DFT results

We ran DFT-PBEsol on ZnSO4 [No. 216] (pressure: 4.5 GPa) and found that its lowest zone-centre optic mode frequency (negative when imaginary) is -164.7 cm-1.
When PdCrO2 (palladium chromium oxide) [No. 12] (-1.5% (010) biaxial strain) is calculated with DFT-PBE, the average volume per atom is 11.2 Å3/atom.
When TlTaS3 (thallium tantalum sulfide) [No. 62] is calculated with DFT (r2SCAN), the theoretical smallest valence-to-conduction band gap at the same k-point is 0.751 eV. In the lab, it shows an optical gap of 0.78 eV (at an unstated temperature).
We ran DFT (r2SCAN) on Ba4CrRe2O12 (barium chromium rhenium oxide) [No. 166] and found that its magnetization M is 0.10 μB/atom.
When KLaZr2O6 (potassium lanthanum zirconium oxide) [No. 123] is calculated with DFT-PBEsol, the a-axis length is 4.089 angstrom, the cell length c is 8.298 angstrom, the crystallographic density Dx is 5.463 g/cm^3 and the avg. NN distance rNN is 2.214 angstrom.
When CSi3 [No. 11] is calculated with DFT (r2SCAN), the density of states within about 0.2 eV of the Fermi energy is 0.131 states/eV per atom.
We ran HSE03 on vacancy-ordered double perovskite Cs2WCl6 [No. 225] and found that its theoretical energy band gap is 0.00 eV.
When Cd4S3Se [C2/m] (-1% biaxial strain in the (001) plane) is calculated with DFT-PBE, the density of states within about 0.2 eV of the Fermi energy is 0.060 states/eV per atom, the strain energy per atom is 1.932 meV per atom and the mean biaxial stress (tension positive) is -1.240 GPa.
We ran DFT-PBE on TaSbSe5 [I4mm] and found that its crystallographic density Dx is 3.523 g/cm^3, its avg. NN distance rNN is 2.510 angstrom, its a-axis length is 6.609 angstrom, its cell length c is 15.05 angstrom and its average distance from the Se site to its 2 nearest neighbors is 2.663 angstrom.
We ran PET-OMAD-S (machine-learned potential) on the Ta-Zn compound TaZn3 [No. 221] and found that its VRH shear modulus G is 74.30 GPa, its isotropic Young's modulus in the Voigt–Reuss–Hill (VRH) scheme is 186.6 GPa, its C11 is 202.6 GPa, its C12 is 89.74 GPa, its C44 is 89.30 GPa and its Poisson's ratio νH in the Hill approximation is 0.256.
When L12 ScIr3 [No. 221] is calculated with DFT-PBEsol (remark: doubtful), the crystallographic density Dx is 17.46 g/cm^3.
We ran PBE+D3(BJ) on InGa3Se2S2 [P3m1] (-1% uniaxial strain along [11-20]) and found that its electron band mass is 0.14 m_0.
We ran r2SCAN+rVV10 on a sheet of Bi2Ga2As3Br3 (remark: doubtful) and found that its IP is 5.89 eV.
When TaCl2I2 [No. 71] (applied [010]–[100] shear of +2.25%) is calculated with r2SCAN+D3(BJ), the avg. NN distance rNN is 2.521 angstrom, the shortest I–X distance (X in the first shell) is 2.753 angstrom and the first-shell I bond distance (max.) is 2.901 angstrom.
When GdPtHgCd [F-43m] is calculated with PBEsol+U, the average volume per atom is 20.6 Å3/atom.
When the V-Pb compound V3Pb [No. 194] is calculated with rSCAN, the density of states within about 0.2 eV of the Fermi energy is 1.172 states/eV per atom.
When a free-standing 2D crystal of ZrSSe (+2% in-plane biaxial strain) is calculated with rSCAN (remark: doubtful), the IP is 6.36 eV.
We ran DFT-PBEsol on the Y-Sc compound YSc [No. 187] (ε_[0001] = +0.75%, uniaxial) and found that its density of states within about 0.2 eV of the Fermi energy is 1.939 states/eV per atom, its mean Fermi velocity ⟨vF⟩ is 2.546 10⁵ m/s, its strain energy per atom is 0.544 meV per atom and its uniaxial stress (tension positive) is 0.614 GPa.
We ran CHGNet 0.3.0 (machine-learned potential) on a sheet of SnO2 and found that its average in-plane Young's modulus Y2D is 93.02 N/m.
When rock-salt TiN [Fm-3m] (+1.5% biaxial strain in the (001) plane) is calculated with DFT-PBE, the density of states within about 0.2 eV of the Fermi energy is 0.441 states/eV per atom, the mean Fermi velocity ⟨vF⟩ is 6.795 10⁵ m/s, the strain energy per atom is 7.805 meV per atom and the mean biaxial stress (tension positive) is 8.756 GPa.
We ran RPBE on NaSbF4 [No. 166] (remark: doubtful) and found that its electron band mass is 1.38 m_0.
When Pb2SrIrO6 (lead strontium iridium oxide) [No. 225] is calculated with MACE-MPA-0 (machine-learned potential), the average volume per atom is 15.8 Å3/atom.
When 3R-MoSSe [No. 160] (ε = +2% along [11-20], all other strain components zero) is calculated with DFT (r2SCAN) (remark: doubtful), the electron band mass is 0.64 m_0.
When rock-salt InN [No. 225] (keeping the ScN lattice) is calculated with MACE-MPA-0 (machine-learned potential), the bulk elastic modulus is 321 GPa. As measured, unstrained InN (Fm-3m) has a bulk modulus of 170 GPa.